DFT results

Calculations on Mg3Cd2O5 [Immm, No. 71] with HSE06@PBE yield a calculated minimum direct band gap of 3.427 eV.
Calculations on SiO2(010) [Cc, No. 9] (8.8 Å film) with RPBE yield a calculated minimum direct band gap of 1.844 eV. As measured, bulk SiO2 (P42/mnm) has an optical gap of 8.75 eV (single crystal, 290 K, optical absorption threshold).
With HSE06@PBE, we obtain for AlTaO4(001) [P2/c, No. 13] (4.9 Å film) a calculated minimum direct band gap of 4.590 eV.
Calculations on the (001) surface of TeO2 [P43212] (7.4 Å film) with HSE06 yield a calculated minimum direct band gap of 4.628 eV. When bulk TeO2 (alpha-TeO2 (paratellurite), P41212) is measured, the smallest direct gap is 3.79 eV (powder, diffuse reflectance spectroscopy).
With r2SCAN, we obtain for CsO [Immm, No. 71] a calculated minimum direct band gap of 2.204 eV.
Calculations on an atomically thin sheet of BiSb3S3Te3 [Cm, No. 8] (2 layers) with HSE06@PBE yield a calculated minimum direct band gap of 0.711 eV.
With HSE06@PBE, we obtain for cubic SrF2 a calculated minimum direct band gap of 9.206 eV.
Calculations on MgNb2O6(100) [P-421m, No. 113] (9.5 Å film) with HSE06@PBE yield a calculated minimum direct band gap of 5.058 eV. Experimentally, bulk MgNb2O6 (Pbcn) has an optical gap of 4.2 eV (single crystal, 15 K, optical absorption edge).
With PBEsol, we obtain for the (110) surface of SiSn [F-43m] (12.7 Å film, hydrogen-capped) a calculated minimum direct band gap of 0.923 eV.
Calculations on Ga3PAs2(11-20) [P3m1, No. 156] (3.9 Å film) with PBE0@PBE yield a calculated minimum direct band gap of 3.235 eV.
With PBEsol, we obtain for ZrGeO4(100) [I-4m2, No. 119] (3.9 Å film) a calculated minimum direct band gap of 3.176 eV.
With HSE06@PBE, we obtain for an atomically thin sheet of Sb2AsClBr2 [Pmn21, No. 31] (2 layers) (remark: doubtful: the cells may differ in a second way, such as a distortion that only some of them made, so their differences needn't come from the stated change) a calculated minimum direct band gap of 1.569 eV.